Computed values

PBEsol predicts that a (11-20)-oriented surface of HfZrCN [R3m] (6.5 Å film) has a mean nearest-neighbour (NN) spacing of 2.132 Å, a slab thickness between the outermost nuclei of 4.800 Å and a shortest interatomic contact of 2.097 Å. PBEsol gives a (110)-oriented surface of TiTaSi4 [F222] (8.3 Å film) an electron work function of 4.29 eV. rev-vdW-DF2 predicts that a freestanding sheet of alpha-titanium trichloride (2 layers) has an electron work function of 5.38 eV. revPBE+D3 gives a sheet of Bi2Te2Se [R-3m] (3 layers) an EA of 4.57 eV. PET-OMAD-S (machine-learned potential) gives KSn2Cl5 [I4/mcm] a V/N of 26.5 Å³ per atom. PBEsol gives a (100)-oriented surface of La3Ni2B2N3 [I4/mmm] (3.7 Å film) a mean nearest-neighbour (NN) spacing of 1.906 Å, a slab thickness between the outermost nuclei of 2.743 Å and a shortest interatomic contact of 1.429 Å. r2SCAN predicts that a neutral H_i center in hexagonal close-packed palladium (36-atom cell) (remark: doubtful) has a DOS near EF (about ±0.4 eV) of 1.542 states/eV per atom. PBE+D3(BJ) gives ordered GaTe0.5Se0.5 [P-3m1] a frequency of the lowest Γ-point optical mode (negative values denote imaginary frequencies) of 19.43 cm^-1. r2SCAN gives a neutral v_N center (next to 3 Ga and 3 Sc) in YSc2Ga2N5 [R-3m] (30-atom cell, from the pure elements) a defect formation energy of 3.14 eV. RPBE gives a (100)-oriented surface of FeAlF5 [Immm] (9.0 Å film) a magnetization M of 0.57 Bohr magnetons per atom. PBEsol predicts that the (001) surface of AlN [Fm-3m] (4.0 Å film) has a calculated Eg^dir of 3.096 eV. In the lab, AlN (F-43m) shows a smallest direct gap of 5.93 eV (film, spectroscopic ellipsometry). MEAM (force field) predicts that a (100)-oriented surface of NiFe [Pmmn] (7.5 Å film) has an E_surf of 2.20 J/m2. PBE predicts that Ni3Cd2Sn2 [C2/m] has a V/N of 18.2 Å³ per atom. BLYP gives Si2CGe [R3m] (remark: doubtful: it includes the strain energy of another functional's geometry) a formation energy from the elements of 0.46 eV per atom. LDA predicts that a (111)-oriented surface of L12 AlFe3 [Pm-3m] (6.2 Å film) (remark: doubtful: it includes the strain energy of another functional's geometry) has an E_surf of 2.52 J/m2. revPBE predicts that a neutral Zr vacancy in ZrO2 [P42/nmc] (24-atom cell, Zr-rich) (remark: doubtful: it includes the strain energy of another functional's geometry) has a defect formation energy of 15.43 eV. PBEsol predicts that a (010)-oriented surface of Sc2GeHfO7 [Cm] (4.4 Å film) has an E_surf of 1.29 J/m2. LDA predicts that a freestanding sheet of ordered InSe0.5S0.5 [R3m] (3 layers) (remark: doubtful) has a valence band maximum below the vacuum level of 5.48 eV. r2SCAN predicts that a (110)-oriented surface of FePtNi2 [Pmmm] (8.4 Å film) has a magnetization M of 1.23 Bohr magnetons per atom. HSE03 predicts that a neutral v_Se center (site 2 of 2) in ordered Cd0.5Zn0.5Se [Pmc21] (32-atom cell) has a calculated maximum gap around the Fermi energy of 1.839 eV and a calculated E_LUMO − E_HOMO of 1.839 eV. As measured, undoped Cd0.5Zn0.5Se (alloy, F-43m) has a band gap of 2.1 eV (experimental value quoted from Adachi's 2009 compilation). PBEsol predicts that a (11-20)-oriented surface of ZrV2CN2 [P3m1] (4.5 Å film) has a mean nearest-neighbour (NN) spacing of 1.994 Å, a slab thickness between the outermost nuclei of 3.193 Å and a shortest interatomic contact of 1.904 Å. r2SCAN gives a neutral P_i center in ordered AlP0.25As0.75 [Amm2] (64-atom cell) a total spin moment ms of the cell of 1 μ_B and a largest local spin magnetic moment μ_spin of 0.126 μ_B. PBEsol gives a Sc_Nb center in KSrNbPO6 [F-43m] (1 in 4) a DOS near EF (about ±0.4 eV) of 0.264 states/eV per atom. PBE gives a (001)-oriented surface of Pt2Ni3 [C2/m] (8.4 Å film) a mean nearest-neighbour (NN) spacing of 2.519 Å, a slab thickness between the outermost nuclei of 7.219 Å and a shortest interatomic contact of 2.497 Å.